DFT results

## PtAu (space group Pmmn)
HSE06 hybrid DFT results
computed band gap: 0.0 eV
measured: Au0.5Pt0.5 (alloy): band gap 0 eV (metallic, no gap)

## ZnIr₂Sn₂ (space group P3̄m1)
r2SCAN+SOC results
density of states within about 0.2 eV of the Fermi level: 0.381 states/eV per atom

## InHf₂Ti (space group P4/mmm)
r2SCAN+SOC results
density of states within about 0.2 eV of the Fermi level: 0.937 states/eV per atom
mean Fermi velocity: 2.831 10⁵ m/s

## ZrSc₂Al₉ (space group P3̄m1)
r2SCAN meta-GGA results
bulk modulus: 100 GPa

## Ga₂S₂Te (space group Cc)
DD-RSH-CAM results
computed band gap: 3.1 eV

## ordered In₀.₈₇₅Al₀.₁₂₅P (space group F4̄3m)
PET-MAD-S 1.6+D3(BJ) (machine-learned potential) results
shear modulus (Hill average): 31.70 GPa
Young's modulus (Hill average): 82.31 GPa
elastic constant C11: 94.27 GPa
elastic constant C12: 54.93 GPa
elastic constant C44: 43.64 GPa
Poisson's ratio (Hill average): 0.298

## MoSe₂ (space group Pnnm)
r2SCAN meta-GGA results
volume: 19 Å³/atom

## ZrV₂C₂ (space group Immm), on the lattice of ZrTa2C2
r2SCAN meta-GGA results
resistivity at 300 K: 28 μΩ cm

## SrMn₂Sb₂ (space group P3̄m1)
MS0 results
remark: not the ground state; doubtful: it relaxed to a cell whose proportions differ from the given one's by over 8%
magnetic moment: 2.0 μB/atom

## SrAg₂PbS₄ (space group I4̄2m), +1.5% uniaxial strain along [100]
HSE06 hybrid DFT results
density of states within about 0.2 eV of the Fermi level: 0.510 states/eV per atom
energy relative to the unstrained cell: 1.421 meV/atom
uniaxial stress, positive in tension: 1.184 GPa

## RbLiO (space group P4/nmm)
HSE06 hybrid DFT results
electron effective mass: 0.52 m_e

## LiFeTi₂O₆ (space group R3)
vdW-DF-cx+U results
remark: not the ground state
magnetic moment: 0.5 μB/atom

## K₂Na₂MgZn₃P₄ (space group Fmm2)
HSE06 hybrid DFT results
computed smallest direct gap: 1.606 eV

## LaPd2Sb (space group R-3m)
GGA-PBEsol results
elastic constant C13: 68.98 GPa
elastic constant C33: 96.52 GPa
elastic constant C44: 24.73 GPa
Drude plasma energy (mean over directions): 4.582 eV
Drude plasma energy (in the basal plane): 4.995 eV
Drude plasma energy (along c): 3.615 eV

## SrS₂ (space group I4/mcm), at 1.5 GPa
HSE06 hybrid DFT results
computed band gap: 2.4 eV
measured: SrS2 (C2/c): band gap 2.47 eV (nanostructure, diffuse reflectance)

## Be₂Zn₄S₂TeSe₃ (space group C2)
SevenNet-l3i5+D3(BJ) (machine-learned potential) results
formation energy: -0.7 eV/atom

## Mg₆S₂Te₃Se (space group Cm)
PET-MAD-S 1.6 (machine-learned potential) results
shear modulus (Hill average): 16.55 GPa
Young's modulus (Hill average): 44.00 GPa
Poisson's ratio (Hill average): 0.330
longitudinal speed of sound in a polycrystal: 4.466 km/s
transverse speed of sound in a polycrystal: 2.251 km/s
elastic Debye temperature: 246.1 K

## In₂Ga₃P₄Sb (space group R3m)
r2SCAN+D3(BJ)-ATM results
remark: doubtful: the gap is so narrow that the bands may be crossed or inverted
computed smallest direct gap: 0.018 eV

## MgY₂SiO₆ (space group I4/m)
r2SCAN meta-GGA results
formation energy: -3.4 eV/atom

## InAl2PAs2 (space group I-4m2)
r2SCAN meta-GGA results
remark: doubtful
electron effective mass: 0.16 m_e

## TaW₂N₃ (space group R32)
SOGGA results
volume: 10 Å³/atom

## CoNiGa₂ (space group P4/mmm)
GGA-PBEsol results
lowest optical phonon at the zone centre (negative if imaginary): 99.67 cm⁻¹

## ScTaO₄ (space group I4₁/amd)
HSE06 hybrid DFT results
computed band gap: 5.6 eV

## LaScO2Te (space group I4mm)
HSE06 hybrid DFT results
computed smallest direct gap: 2.554 eV
hole mass (harmonic mean over directions): 0.478 m_e

## Sr2NiP (space group Amm2)
GGA-PBEsol results
resistivity at 300 K: 107 μΩ cm

## Mg2PtGaO6 (space group R3)
HSE06 hybrid DFT results
bulk modulus: 197 GPa

## SrNiBr₆ (space group R3̄m)
r2SCAN meta-GGA results
density: 4.261 g/cm³
mean distance to the nearest neighbour: 2.495 Å
lattice constant a: 10.58 Å
lattice constant c: 7.547 Å
mean distance from the Br site to its first shell of neighbours: 2.408 Å

## Sn₅Ge₄C₃ (space group P3m1)
SCAN+rVV10 results
volume: 20 Å³/atom

## Cs₄Sn₃PbSb₄ (space group P3m1), -1.6% biaxial strain in the (10-10) plane
r2SCAN meta-GGA results
remark: without LO-TO splitting
highest zone-center phonon: 161 cm-1

## CaMn₂Bi₂ (space group P3̄m1)
HSE06 hybrid DFT results
remark: not the ground state
largest spin moment on one atom: 4.732 μB
measured: ordered moment 3.85 μB (for Mn, at 5 K, by neutron diffraction, on a powder)

## ScBiO4 (space group P2/c)
HSE06 hybrid DFT results
volume: 12 Å³/atom

## YHfNb₂Ge₂ (space group P4mm)
SCAN results
volume: 20 Å³/atom